Calculated properties

Task: estimate the PET-MAD-S 1.6 (machine-learned potential) result for B2 GaNi.
Answer: volume 12 Å³ per atom
Experiment gives GaNi (Pm-3m) a volume of 12.09 Å³/atom (diffraction).

Q: What does MACE-MPA-0 (machine-learned potential) give for La2SSe2 (space group #187)?
A: The volume is 35 Å³ per atom.